DFT results

## In3SnO6 [Ia-3], pH: 7.4
a Pourbaix diagram (r2SCAN+rVV10, with tabulated energies of ions and oxides) results
driving force to decompose in water at pH 7.4 and 0.7 V: 0.19 eV per atom
share of its atoms other than O and H that dissolve or leave as gas at pH 7.4 and 0.7 V: 0.00 %
volume of the solids with oxygen that it turns into at pH 7.4 and 0.7 V, over its own: 1.7